At the non-SCC DFTB (tight binding) level, willemite-II Si3N4 (I-43d, no. 220) (uniaxial strain ε = +1.5% along [001]) shows an atomic volume of 9.5 Å^3/atom. In experiments on unstrained Si3N4 (P63/m), the volume is 10.39 Å³/atom (200 K, diffraction).
At the PW91 level, Hg2SSe (R3m) shows an atomic volume of 28.9 Å^3/atom.